Simulation summary

Experimentally, Bi2S3 (Pnma) has a band gap of 1.3 eV (orthorhombic).
Task: estimate the r²SCAN+rVV10 result for bismuthinite (Bi2S3).
Answer: theoretical band gap 1.6 eV

Task: estimate the r2SCAN result for orthorhombic SnIF [Pmn21].
Answer: theoretical band gap 2.4 eV